According to r2SCAN meta-GGA, CaO2 in Immm, no. 71 (under biaxial strain of -0.75% in the (100) plane) has a volume per atom of 13 Å^3/atom.
According to PET-MAD-S 1.6 (machine-learned potential), Ti4As4Te3Se in C2, no. 5 has a volume per atom of 20 Å^3/atom.
According to MACE-MPA-0 (machine-learned potential), NiAu3 in P4/mmm (-4.5% biaxial strain in the (001) plane) has a volume per atom of 16 Å^3/atom.
According to r²SCAN+D3(BJ)-ATM, CaLa2TiO6 in C2/m, no. 12 has a volume per atom of 13 Å^3/atom.
According to HSE06 hybrid DFT, La6SbPSe4 in C2/m has a volume per atom of 29 Å^3/atom.
According to PET-MAD-S 1.6+D3(BJ) (machine-learned potential), HfTeSe2S2 in P-1, no. 2 has a volume per atom of 25 Å^3/atom.
At the GFN1-xTB (tight binding) level, Al4NAs3 in Amm2, no. 38 (remark: doubtful: it relaxed to a cell whose proportions differ from the given one's by over 8%) shows a volume per atom of 18 Å^3/atom.
According to HISS, TaNbSiC3 in P3m1 has a volume per atom of 13 Å^3/atom.
According to DFT (PBEsol), Ti2PtNiAl2 in P-6m2, no. 187 has a volume per atom of 14 Å^3/atom.
According to HSE06 hybrid DFT, CsC in Immm has a volume per atom of 36 Å^3/atom.
At the vdW-DF3-opt2 level, Si4C3Ge in I-42m, no. 121 (uniaxially strained by +1% along [110]) shows a volume per atom of 13 Å^3/atom.
At the r2SCAN meta-GGA level, Hf3NbC4 in P4/mmm, no. 123 shows a volume per atom of 12 Å^3/atom.
At the DFT (PBEsol) level, γ''-NbNi3 shows a volume per atom of 12 Å^3/atom. Experiment gives it a volume of 12.14 Å³/atom (diffraction).
According to r²SCAN+D4, Bi2O2Se in Immm, no. 71 has a volume per atom of 22 Å^3/atom. In experiments on Bi2O2Se (I4/mmm), the volume is 18.49 Å³/atom (diffraction).
According to MACE-MPA-0 (machine-learned potential), Ge3Pb3C2 in R3m, no. 160 has a volume per atom of 22 Å^3/atom.
At the HISS+SOC level, Ga5Al2SbAs6 in R3m, no. 160 (uniaxially strained by +2% along [11-20]) shows a volume per atom of 24 Å^3/atom.
At the r²SCAN+SOC level, Si7Ge9 in P3m1 (+1.6% uniaxial strain along [0001]) shows a volume per atom of 22 Å^3/atom.
At the DFT-LDA level, Bi2P2Te4IBr3 in Cm shows a volume per atom of 30 Å^3/atom.
According to HSE12s, MgNi2Al in P4/mmm, no. 123 has a volume per atom of 13 Å^3/atom.
At the DFT-LDA level, RbICl2 in P63/mmc shows a volume per atom of 42 Å^3/atom.
At the LAK level, ordered Rb2S0.5Se0.5 in P4/mmm, no. 123 shows a volume per atom of 41 Å^3/atom.
According to r2SCAN meta-GGA, Au2ZnSiSe2S2 in C2, no. 5 (remark: doubtful: this method may have relaxed the cell to another structure than the given one) has a volume per atom of 23 Å^3/atom.
At the DFT (PBEsol) level, Ti2Co in I4/mmm, no. 139 (P = 8 GPa) shows a volume per atom of 13 Å^3/atom. In the lab, Ti2Co (Fd-3m) at ambient pressure shows a volume of 12.70 Å³/atom (diffraction).
At the HSE06 hybrid DFT level, Ba2PdPtGe6 in Amm2, no. 38 shows a volume per atom of 22 Å^3/atom.